[DFT (PBEsol)] UAsTe (space group P4/nmm), +4.5% biaxial strain in the (001) plane: magnetic moment per atom = 0.72 Bohr magnetons per atom; vs measured: unstrained UAsTe (I4/mmm): saturation moment per atom = 0.43 μB (magnetization)